When tantalum nitride [P63/mmc, #194] is calculated with PBE, the mean atomic volume is 11 Å^3/atom. When TaN (P63/mmc) is measured, the volume is 9.89 Å³/atom (diffraction).
When cubic barium zirconate [Pm-3m, #221] (+1% uniaxial deformation along [111]) is calculated with PET-OMat-S (machine-learned potential), the mean atomic volume is 15 Å^3/atom. When unstrained BaZrO3 (Pm-3m) is measured, the volume is 14.73 Å³/atom (diffraction).
When Pb2NbSnO6 [P4/mmm, #123] is calculated with PBE, the mean atomic volume is 14 Å^3/atom.
We ran PET-MAD-S 1.6 (machine-learned potential) on LaYNi2S6 [P4/mmm, #123] and found that its mean atomic volume is 18 Å^3/atom.
We ran r2SCAN on GeSc2Se2Te2 [Imm2, #44] and found that its mean atomic volume is 27 Å^3/atom.
When Mn4InAlB4 [Cmmm] is calculated with PET-OMat-S (machine-learned potential), the mean atomic volume is 10 Å^3/atom.
When GeC [P-6m2] is calculated with MACE-MPA-0 (machine-learned potential), the mean atomic volume is 12 Å^3/atom.
When Ag2In2Si [Cm, #8] (under an applied pressure of 8 GPa) is calculated with PET-MAD-S 1.6 (machine-learned potential), the mean atomic volume is 18 Å^3/atom.